Computed values

Q: What does r2SCAN+D3(BJ) give for AgBC₄P₂N₂ [Cmm2, No. 35] (remark: doubtful)?
A: The mean electron effective mass is 2.84 m_e.

Q: What does N12 give for Ti₃O₄ [I4/mmm, No. 139]?
A: The density of states within about 0.2 eV of the Fermi level is 0.323 states/eV per atom.

Task: estimate the rev-vdW-DF2 result for HfZrCoNi [Amm2].
Answer: volume 16 Å³/atom

Q: What does PBEsol give for MgCu2WO6 [R3]?
A: The bulk modulus is 148 GPa.

Q: What does PBEsol give for VCsSe₃ [C222₁, No. 20] (remark: without LO-TO splitting)?
A: The highest zone-center phonon frequency is 381 cm-1.

Task: estimate the HLE17 result for NaIrSe2 [R3m].
Answer: mean electron effective mass 0.36 m_e

Task: estimate the r2SCAN+D3(BJ)-ATM result for CuBO₂ [I4̄2d, No. 122].
Answer: formation energy -1.6 eV/atom

Q: What does LDA give for Be₃MgSe₄ [P4̄3m, No. 215]?
A: The bulk modulus is 73 GPa.

Task: estimate the PBEsol result for ceria (cerium(IV) oxide) [Fm3̄m, No. 225] (under biaxial strain of +1.5% in the (111) plane).
Answer: computed smallest direct gap 2.016 eV
As measured, unstrained CeO2 (cubic fluorite, Fm-3m) has a smallest direct gap of 3.27 eV (powder, UV-vis absorption).

Q: What does r2SCAN+SOC give for MoW3 [Immm]?
A: The density of states within about 0.2 eV of the Fermi level is 0.422 states/eV per atom and the mean Fermi velocity is 7.242 10⁵ m/s.

Task: estimate the HSE12 result for AgCu₅Pt₂ [I4/mmm, No. 139].
Answer: computed band gap 0.0 eV

Q: What does HSE06 give for ThTlInF6 [P-6] (-1.5% biaxial strain in the (0001) plane)?
A: The computed band gap is 3.4 eV.

Task: estimate the PBEsol result for HfTe2 [P-3m1].
Answer: computed band gap 0.0 eV

Task: estimate the MACE-MPA-0 (machine-learned potential) result for SnInSb [P3m1, No. 156].
Answer: volume 30 Å³/atom

Q: What does rVV10 give for Sc2In2Se5S [Cm]?
A: The lowest optical phonon at the zone centre (negative if imaginary) is 29.95 cm⁻¹.

Task: estimate the rVV10 result for elemental fluorine [I4/m, No. 87].
Answer: lowest optical phonon at the zone centre (negative if imaginary) -65.96 cm⁻¹

Task: estimate the MACE-MPA-0 (machine-learned potential) result for Ge₇S₅SeTe [R3m, No. 160].
Answer: volume 23 Å³/atom

Q: What does PET-OMat-S (machine-learned potential) give for Al₂Cd₃La [P6/mmm, No. 191]?
A: The volume is 23 Å³/atom.

Q: What does r2SCAN+D3(BJ) give for Hf2N2AtBr [C2/c]?
A: The mean distance from At to its 2 nearest neighbours is 3.028 Å and the mean distance from Br to its 2 nearest neighbours is 2.737 Å.

Q: What does WC give for GaLuRb₂Br₆ [R3̄, No. 148]?
A: The lowest optical phonon at the zone centre (negative if imaginary) is 15.93 cm⁻¹.

Q: What does PBEsol+SOC give for ZnFe₂Y₃ [P4/mmm, No. 123]?
A: The net magnetic moment is 0.6 μB/atom.

Task: estimate the r²SCAN result for Ga₂InP₃ [Cmc2₁, No. 36] (under biaxial strain of +2.4% in the (100) plane).
Answer: energy relative to the unstrained cell 13.41 meV/atom and mean in-plane stress, positive in tension 3.967 GPa

Task: estimate the PBEsol result for ZnSiAs2 [R3m] (+2% biaxial strain in the (11-20) plane, other dimensions held).
Answer: lowest optical phonon at the zone centre (negative if imaginary) 64.20 cm⁻¹

Q: What does PBEsol give for PdTa₂Sb₃ [P4̄m2, No. 115] (constrained to the Zr₂PdSb₃ lattice)?
A: The density of states within about 0.2 eV of the Fermi level is 0.732 states/eV per atom.